Simulation summary

| Formula | Symmetry | Method | Result | expt. |
|---|---|---|---|---|
| RbCu2VS4 | #40 | DFT (r2SCAN) | theoretical energy gap 1.28 eV | band gap 1.45 eV (optical measurement) |
| SrIBr (strontium bromide iodide) | #62 | r2SCAN+rVV10 | magnetic moment 0.00 μB/atom | - |